CsLi3S2 (P-3m1), -2% equibiaxial strain in (0001) by r²SCAN → unit-cell parameter a 5.820 Å, crystal density 1.869 g/cm^3, avg. NN distance rNN 2.491 Å, shortest bond length from S to its first coordination sphere 2.223 Å, distance from S to its farthest first-shell neighbor 2.223 Å
CaMnN2 (P6_3/mmc), ferromagnetic order by PBE → unit-cell parameter a 3.082 Å, lattice constant c 10.62 Å, crystal density 4.676 g/cm^3, avg. NN distance rNN 2.147 Å
GeSi4 (C2/m) by PBE → unit-cell parameter a 12.94 Å, cell parameter along the b axis 3.907 Å, lattice constant c 9.551 Å, crystal density 2.924 g/cm^3, avg. NN distance rNN 2.376 Å, β angle of the conventional unit cell 119.5 deg
Ti5CN4 (C2/m) by r²SCAN → unit-cell parameter a 9.989 Å, cell parameter along the b axis 3.009 Å, lattice constant c 7.378 Å, crystal density 5.290 g/cm^3, avg. NN distance rNN 2.109 Å, β angle of the conventional unit cell 119.5 deg
Pt3Zn3Sn2 (R3m) by PBEsol → unit-cell parameter a 4.260 Å, lattice constant c 28.62 Å, crystal density 11.28 g/cm^3, avg. NN distance rNN 2.584 Å
NiCoIn (P6_3/mmc) by PBE → unit-cell parameter a 4.342 Å, lattice constant c 5.176 Å, crystal density 9.136 g/cm^3, avg. NN distance rNN 2.534 Å
Al2Au (I4/mcm), +1.5% biaxial strain in the (110) plane by PBEsol → unit-cell parameter a 6.193 Å, lattice constant c 5.422 Å, crystal density 8.020 g/cm^3, avg. NN distance rNN 2.664 Å, shortest bond length from Au to its first coordination sphere 2.698 Å, distance from Au to its farthest first-shell neighbor 2.737 Å; vs measured: unstrained Al2Au (C1, Fm-3m): density 7.5 g/cm³
WMo3S7Te (P3m1), +1% biaxial strain in the (0001) plane by PBE+D3(BJ) → unit-cell parameter a 3.221 Å, lattice constant c 24.52 Å, crystal density 6.209 g/cm^3, avg. NN distance rNN 2.437 Å, shortest bond length from Te to its first coordination sphere 2.700 Å, distance from Te to its farthest first-shell neighbor 2.700 Å
LaLuO3 (lanthanum lutetium oxide) (C2/m) by PBE → unit-cell parameter a 13.44 Å, cell parameter along the b axis 3.841 Å, lattice constant c 6.438 Å, crystal density 8.096 g/cm^3, avg. NN distance rNN 2.255 Å, β angle of the conventional unit cell 116.6 deg
Cu2BiSbS4 (P2_1/m), -1.2% strain applied along the [010] axis by PBE → unit-cell parameter a 6.216 Å, cell parameter along the b axis 3.848 Å, lattice constant c 14.58 Å, crystal density 5.580 g/cm^3, avg. NN distance rNN 2.369 Å, shortest bond length from Bi to its first coordination sphere 2.592 Å
GaAl2N3 (P3m1), +2% equibiaxial strain in (11-20) by PBEsol → unit-cell parameter a 3.164 Å, lattice constant c 7.803 Å, crystal density 4.130 g/cm^3, avg. NN distance rNN 1.919 Å, shortest bond length from N to its first coordination sphere 1.913 Å, distance from N to its farthest first-shell neighbor 1.985 Å
LaYC2I2 (Cm), +1.2% equibiaxial strain in (001) by PBE+D3(BJ) → unit-cell parameter a 7.472 Å, cell parameter along the b axis 4.017 Å, lattice constant c 10.47 Å, crystal density 5.356 g/cm^3, avg. NN distance rNN 2.306 Å, shortest bond length from La to its first coordination sphere 2.498 Å
WMoN2 (Pmc2_1), -2.4% equibiaxial strain in (010) by PBEsol → unit-cell parameter a 2.769 Å, cell parameter along the b axis 5.049 Å, lattice constant c 5.536 Å, crystal density 13.21 g/cm^3, avg. NN distance rNN 2.130 Å, shortest bond length from W to its first coordination sphere 2.121 Å
β-SnS (Cmcm) by rev-vdW-DF2 → unit-cell parameter a 4.085 Å, cell parameter along the b axis 11.51 Å, lattice constant c 4.100 Å, crystal density 5.194 g/cm^3, avg. NN distance rNN 2.604 Å; vs measured: SnS (herzenbergite, Pnma): density 5.197 g/cm³ (calculated from X-ray cell)
CoNi2Cu (P2/m), -1.6% strain applied along the [010] axis by PBEsol → unit-cell parameter a 4.327 Å, cell parameter along the b axis 2.403 Å, lattice constant c 4.345 Å, crystal density 9.452 g/cm^3, avg. NN distance rNN 2.403 Å, shortest bond length from Ni to its first coordination sphere 2.403 Å
Sr2BiTaO6 (I4/m) by PBE → unit-cell parameter a 5.933 Å, lattice constant c 8.635 Å, crystal density 7.223 g/cm^3, avg. NN distance rNN 2.162 Å
chalcopyrite cadmium germanium arsenide by r²SCAN → unit-cell parameter a 5.985 Å, lattice constant c 11.31 Å, crystal density 5.493 g/cm^3, avg. NN distance rNN 2.498 Å; vs measured: a = 5.943, c = 11.217 Å (chalcopyrite, 298 K), density 5.613 g/cm³ (chalcopyrite, X-ray)
WS2 (tungsten disulfide) (P6_3/mmc), +2.4% equibiaxial strain in (0001) by PBE+D3(BJ) → unit-cell parameter a 3.229 Å, lattice constant c 12.03 Å, crystal density 7.581 g/cm^3, avg. NN distance rNN 2.424 Å, shortest bond length from W to its first coordination sphere 2.424 Å, distance from W to its farthest first-shell neighbor 2.424 Å; vs measured: unstrained WS2 (hexagonal, P63/mmc): a = 3.155, c = 12.35 Å, density 7.5 g/cm³ (298 K)
YSbSe4 (Cmc21), at 1.5 GPa by PBE → unit-cell parameter a 5.021 Å, cell parameter along the b axis 18.21 Å, lattice constant c 7.148 Å, crystal density 5.353 g/cm^3, avg. NN distance rNN 2.734 Å, mean Sb-site bond distance (CN = 6) 2.731 Å
Mn5CdO8 (F222) by PBE+U → unit-cell parameter a 8.304 Å, cell parameter along the b axis 8.387 Å, lattice constant c 9.806 Å
MgInAlO4 (R3m) by PBE → unit-cell parameter a 3.316 Å, lattice constant c 25.40 Å, crystal density 4.739 g/cm^3, avg. NN distance rNN 1.960 Å
TiNbCu4 (Amm2) by r²SCAN → unit-cell parameter a 4.369 Å, cell parameter along the b axis 8.164 Å, lattice constant c 4.535 Å, crystal density 8.110 g/cm^3, avg. NN distance rNN 2.571 Å, shortest bond length from Cu to its first coordination sphere 2.549 Å
InGaAl2P4 (Cm), -4.5% equibiaxial strain in (001) by PBEsol → unit-cell parameter a 12.46 Å, cell parameter along the b axis 3.756 Å, lattice constant c 7.033 Å, crystal density 3.690 g/cm^3, avg. NN distance rNN 2.334 Å, shortest bond length from Ga to its first coordination sphere 2.296 Å
SnCdSe2 (P4/mmm), -1.2% uniaxial strain along [001] by r²SCAN → unit-cell parameter a 4.146 Å, lattice constant c 5.769 Å, crystal density 6.515 g/cm^3, avg. NN distance rNN 2.885 Å, shortest bond length from Se to its first coordination sphere 2.885 Å, distance from Se to its farthest first-shell neighbor 2.932 Å
Bi2RuFeO6 (Pmm2), +1% equibiaxial strain in (100) by rev-vdW-DF2 (remark: doubtful) → unit-cell parameter a 3.771 Å, cell parameter along the b axis 7.656 Å, lattice constant c 4.677 Å, crystal density 8.250 g/cm^3, avg. NN distance rNN 1.999 Å, shortest bond length from O to its first coordination sphere 1.845 Å
SnGeSb2Te5 (R3m) by rev-vdW-DF2 → unit-cell parameter a 4.296 Å, lattice constant c 53.96 Å, crystal density 6.196 g/cm^3, avg. NN distance rNN 2.994 Å; vs measured: SnGeSb2Te5 (trigonal, P-3m1): density 6.46 g/cm³ (X-ray density)
CGeSi4 (Imm2), -1.5% strain applied along the [100] axis by PBEsol → unit-cell parameter a 3.533 Å, cell parameter along the b axis 3.606 Å, lattice constant c 15.57 Å, crystal density 3.297 g/cm^3, avg. NN distance rNN 2.162 Å, shortest bond length from Ge to its first coordination sphere 2.313 Å
epsilon-indium monoselenide, -1% equibiaxial strain in (0001) by PBE+D3(BJ) → unit-cell parameter a 3.984 Å, lattice constant c 16.68 Å, crystal density 5.614 g/cm^3, avg. NN distance rNN 2.646 Å, shortest bond length from In to its first coordination sphere 2.646 Å, distance from In to its farthest first-shell neighbor 2.780 Å; vs measured: unstrained InSe (P-6m2): a = 4.005, c = 16.64 Å (X-ray diffraction); unstrained InSe (phase not stated): density 5.55 g/cm³
HfZrO4 (HZO) (P-4m2), pressurized to 5 GPa by PBEsol → unit-cell parameter a 3.547 Å, lattice constant c 5.096 Å, crystal density 8.646 g/cm^3, avg. NN distance rNN 2.066 Å, mean Zr-site bond distance (CN = 4) 2.071 Å
PbSi5C6 (P3m1) by PBE → unit-cell parameter a 3.201 Å, lattice constant c 15.88 Å, crystal density 4.945 g/cm^3, avg. NN distance rNN 1.913 Å
orthorhombic barium titanate, -3% equibiaxial strain in (010) by PBE → unit-cell parameter a 3.863 Å, cell parameter along the b axis 5.888 Å, lattice constant c 5.684 Å, crystal density 5.992 g/cm^3, avg. NN distance rNN 2.052 Å, shortest bond length from Ba to its first coordination sphere 2.715 Å; vs measured: BaTiO3 (Amm2): a = 3.981, b = 5.671, c = 5.69 Å (diffraction, on the paper's own axes); unstrained BaTiO3 (perovskite, P4mm): density 6.02 g/cm³
Hf3ZrO8 (Amm2), +0.75% biaxial strain in the (001) plane by PBE → unit-cell parameter a 3.625 Å, cell parameter along the b axis 7.247 Å, lattice constant c 10.45 Å, crystal density 9.128 g/cm^3, avg. NN distance rNN 2.074 Å, shortest bond length from O to its first coordination sphere 2.069 Å